{"compound": "P-4m2 InGaAs2(100) [zincblende (110)] on I4/mmm Ba2SnO4(001), fit 2", "method": "r2SCAN+rVV10", "work of separation [J/m^2]": 0.549, "shortest distance across the interface [Å]": 2.17, "interface dipole [eV]": 2.40}
{"compound": "CdTe(110)–Al interface", "method": "r2SCAN", "γ_int [J/m^2]": 0.811}
{"compound": "Cu6InGe", "space_group": "P-6m2", "method": "r2SCAN+rVV10", "K0 [GPa]": 140}
{"compound": "Pnnm CaCl2(110) on Fd-3m Si(100)", "method": "r2SCAN+rVV10 with HSE06 band edges", "VBO (film relative to the substrate) [eV]": -3.64, "CBO (film relative to the substrate) [eV]": 2.28}
{"compound": "P4/nmm ZrSiSe(001)/P4/mmm TlAlF4(001) junction", "method": "r2SCAN+rVV10", "remark": "this method failed a lab check: work of separation", "work of separation [J/m^2]": 0.243}
{"compound": "HfMo gate on a-ZrO2", "method": "r2SCAN", "remark": "a learned potential made the glass; this method failed a lab check: effective work function on HfO₂", "effective work function (EWF) [eV]": 3.74}
{"compound": "Fm-3m Ag(100)/P-4m2 Si3Ge(210) [diamond structure (310)] junction", "method": "r2SCAN+rVV10", "remark": "this method failed a lab check: work of separation", "work of separation [J/m^2]": 1.86}
{"compound": "Fm-3m PbTe(110) on F-43m NbFeSb(110)", "method": "r2SCAN+rVV10", "work of separation [J/m^2]": 1.61, "shortest distance across the interface [Å]": 2.48, "interface dipole [eV]": 0.0750}
{"compound": "La3Ni2B2N3", "space_group": "I4/mmm", "method": "r2SCAN", "average volume per atom [Å³/atom]": 14.1, "experimental value": "volume 14.38 Å³/atom (diffraction)"}
{"compound": "Ia-3 Mg3P2(110) on I4/m Ba2CaWO6(112)", "method": "r2SCAN+rVV10 with HSE06 band edges", "VBO (film relative to the substrate) [eV]": 2.72, "CBO (film relative to the substrate) [eV]": 0.706}
{"compound": "monolayer GeS stacked on monolayer PtSSe", "method": "HSE06 with r2SCAN's spin-orbit shift", "computed bandgap of the bottom layer [eV]": 2.11, "computed bandgap of the top layer [eV]": 2.38}
{"compound": "Fd-3m PrMg2(111)/P-3m1 CaMg2Bi2(0001) junction", "method": "r2SCAN+rVV10", "shortest distance across the interface [Å]": 2.92, "interface dipole [eV]": 0.253}